Computed values

compound, space group, system, experimental value, theory, remark, result
Al₄CuRu, "R3̄m, no. 166", -, -, GGA-PBEsol, -, unit-cell parameter a 4.083 Å; c 20.28 Å; density 4.636 g/cm3; average distance from each atom to its closest neighbor 2.502 Å; minimum interatomic distance 2.499 Å
Mg2SnSiO6, R3, "Sb substituting for Si, 1 in 4", -, GGA-PBE, -, total spin magnetic moment of the cell 0.926 Bohr magnetons; maximum local spin moment 0.129 Bohr magnetons
w-AlN (112̄0), -, 6.3 Å slab, "AlN (wurtzite, P63mc): electron affinity = 1.9 eV (298 K)", SCAN, -, E_vac − E_CBM 2.9 eV
ordered MoS₁.₂₅Te₀.₂₅Se₀.₅, "Pm, no. 6", -, -, r²SCAN, doubtful: it includes the strain energy of another functional's geometry, formation energy from the elements -0.8 eV per atom
ordered Ge₀.₈Si₀.₂, "C2/m, no. 12", "neutral Si-on-Ge antisite (site 2 of 4), 30-atom supercell, Si-rich conditions", -, LDA, -, formation energy E_f 0.1 eV
B2 CoAl, Pm-3m, -, -, SCAN, doubtful, DOS within ~0.4 eV of EF 0.356 states/eV per atom
InSe, Pnnm, "(001) surface, 4.1 Å film", "InSe (layered, R3m): electron affinity = 4.45 eV (few layers)", GGA-PBEsol, -, E_vac − E_CBM 4.2 eV
ordered AlSe₀.₇₅S₀.₂₅, "P3m1, no. 156", "Cd at the Al position (site 3 of 4), 1 of 16 replaced", -, optB88-vdW, "doubtful: the moment doesn't fit the electron count, so bands are partly filled on this k-mesh", total spin magnetic moment of the cell 0.845 Bohr magnetons; maximum local spin moment 0.055 Bohr magnetons